First-principles data

## diiron phosphide (space group P$\bar{6}$2m)
PBEsol results
magnetization M: 0.92 μB per atom
observed: saturation moment per atom 0.98 μB (hexagonal)

## W$_2$VCrN$_4$ (space group Pmm2), +1% uniaxial strain parallel to [100]
PBE results
lattice parameter a: 2.833 Å
b-axis length: 11.07 Å
unit cell dimension c: 4.822 Å
calculated density: 11.56 g/cm3
average distance from each atom to its closest neighbor: 2.110 Å
shortest center-to-vertex distance in the N coordination polyhedron: 2.072 Å

## ordered HgS$_{0.5}$Se$_{0.5}$ (space group Cm)
PET-OMAD-S (machine-learned potential) results
cell volume per atom: 27.0 A^3/atom

## Ru$_2$PtNi (space group P2/m), P = 12 GPa
PET-OMAD-S (machine-learned potential) results
cell volume per atom: 12.6 A^3/atom

## ZrNiGe (space group Pnma)
PBE results
cell volume per atom: 15.8 A^3/atom

## gadolinium oxyselenide (space group P$\bar{3}$m1)
MACE-MPA-0 (machine-learned potential) results
cell volume per atom: 18.2 A^3/atom
observed: volume 17.81 Å³/atom (diffraction)

## SrTiN2 (space group P4/nmm)
AM05 results
calculated VBM–CBM gap: 0.70 eV
observed: band gap 1.63 eV (polycrystal, optical absorption edge)

## KLiTa$_2$O$_6$ (space group R3), +0.75% (0001) biaxial strain
PBEsol results
E$_{strain}$: 0.488 meV atom⁻¹
average in-plane normal stress (+ tensile, − compressive): 1.250 GPa

## RbCaBr2I (space group Pmma)
PBEsol+D3(BJ) results
cell volume per atom: 36.8 A^3/atom

## CsCl-type TlI (space group Pm-3m)
PET-OMAD-S (machine-learned potential) results
remark: doubtful: it includes the strain energy of another functional's geometry
formation enthalpy: -0.69 eV/atom
observed: TlI (Cmcm): formation enthalpy -0.644 eV/atom (298 K)

## ordered Ge$_{0.5}$Si$_{0.5}$O$_2$ (space group I$\bar{4}$)
optB88-vdW results
cell volume per atom: 14.3 A^3/atom

## SrSnO$_2$ (space group P2$_1$/m)
PET-OMAD-S (machine-learned potential) results
cell volume per atom: 20.1 A^3/atom

## ordered PbS$_{0.5}$Se$_{0.5}$, isolated sheet, uniaxial strain of +2% in the sheet plane, transverse to the shortest primitive vector
LDA results
calculated lowest direct band-gap energy E$_{dir}$: 1.427 eV

## MoReTe4 (space group C2/m), -2.4% uniaxial strain along [010]
rev-vdW-DF2 results
remark: doubtful
E$_{strain}$: 3.669 meV atom⁻¹

## TiSi3C4 (space group Pmm2)
vdW-DF results
remark: doubtful: it includes the strain energy of another functional's geometry
formation enthalpy: 0.43 eV/atom

## CoCrS2Br2, sheet
revPBE results
WF: 5.74 eV

## rocksalt silver chloride (space group Fm$\bar{3}$m), -0.75% uniaxial strain parallel to [110]
rSCAN results
electron effective mass: 0.28 m_e
observed: unstrained AgCl (Fm-3m): electron mass 0.43 m_e

## B$_3$AlP$_4$ (space group P$\bar{4}$m2)
PBEsol results
incompressibility: 140 GPa

## Zn$_2$AsI (space group P$\bar{6}$m2), P = 0.5 GPa
PBEsol results
cell volume per atom: 21.5 A^3/atom

## ordered Sc$_{0.5}$Al$_{0.5}$N (space group P3m1), P = 16 GPa
PW91 results
calculated VBM–CBM gap: 1.73 eV

## GaB5N4P2 (space group Amm2)
PBE+D3(BJ) results
cell volume per atom: 11.6 A^3/atom

## HfTiSi2 (space group P21/m), +2% uniaxial strain along [010], other dimensions held
LDA results
remark: doubtful
E$_{strain}$: 4.929 meV atom⁻¹

## manganese phosphorus trisulfide (space group C2/m), +2% (001) biaxial strain
PBE0 results
calculated lowest direct band-gap energy E$_{dir}$: 3.556 eV
maximum site-projected spin moment: 4.427 μB
observed: unstrained MnPS3 (monoclinic layered, antiferromagnetic, C2/m): ordered moment 4.43 μB (for Mn, neutron powder diffraction); unstrained MnPS3 (layered MPS3 structure, C2/m): band gap 2.94 eV (5 K, optical)

## TlGaSeTe (space group R3m)
r²SCAN+D3(BJ) results
remark: doubtful: it includes the strain energy of another functional's geometry
formation enthalpy: -0.34 eV/atom